Simulation summary

Crystal, Symmetry, Case, observed, Functional, Remark, Result
PdNi3Si4, Pm, -, -, PET-OMat-S (machine-learned potential), without LO-TO splitting, highest phonon wavenumber at q = 0 (without LO–TO splitting) 405 cm⁻¹
intermetallic Re2AuGa, P4/mmm, -, -, PET-OMat-S (machine-learned potential), -, G_VRH 83.60 GPa; Young's modulus (Voigt–Reuss–Hill average) 223.4 GPa; elastic constant C11 273.3 GPa; elastic constant C12 217.2 GPa; elastic constant C13 198.1 GPa; elastic constant C33 270.7 GPa
ZrSiGe2, P3m1, -, -, PET-OMat-S (machine-learned potential), -, cell volume per atom 20.9 Å^3/atom
tantalum niobium oxide (TaNbO5), Cmcm, at p = 8 GPa, -, GGA-PBE, -, computed lowest direct bandgap 2.606 eV
Pd2GeSi, Pmn21, -0.75% uniaxial strain along [001], -, GGA-PBE, -, cell volume per atom 15.8 Å^3/atom
hexagonal Na3Sb, P63/mmc, at 8 GPa, Na3Sb (P63/mmc) at ambient pressure: volume = 29.48 Å³/atom (diffraction), PET-OMAD-S (machine-learned potential), -, cell volume per atom 22.6 Å^3/atom
L12 LuGa3, -, -, -, PW91, -, density of electronic states g(E) within roughly 0.2 eV on either side of the Fermi level 0.378 states/eV per atom; average band velocity magnitude at EF 8.049 10⁵ m/s
lead titanate (PbTiO3), P4/mbm, -, "PbTiO3 (distorted CaTiO3 type, P4mm): formation enthalpy = -286.5 kcal/mol (298 K)", GGA-PBE, -, formation energy -2.30 eV per atom
barium aluminum tantalate (Ba2AlTaO6), P4/mmm, -, -, GGA-PBEsol, -, B0 172 GPa
SnMoSSe3, P3m1, -, -, r²SCAN+rVV10, doubtful: it includes the strain energy of another functional's geometry, formation energy -0.36 eV per atom
CoNiGeSi, P21, biaxially strained by -1.5% in the (010) plane, -, GGA-PBEsol, -, out-of-plane strain ε⊥ for the (010) orientation 1.634 %
titanium rhenium telluride (TiReTe4), P-6m2, at p = 1.5 GPa, -, r²SCAN+rVV10, -, density of electronic states g(E) within roughly 0.2 eV on either side of the Fermi level 0.664 states/eV per atom
KV6O15F, Amm2, -, -, PBE+U, -, formation energy -2.23 eV per atom
Zn2BVAs4, I-4, -, -, DFT-LDA, doubtful: it includes the strain energy of another functional's geometry, formation energy 0.10 eV per atom
bismuth scandium aluminum oxide (BiScAl2O6), I-42m, -, -, DFT-LDA, -, direction-averaged hole mass mh (harmonic mean) 0.973 m₀
As3N5, Imm2, -, -, r²SCAN, -, CBM effective mass 0.26 m₀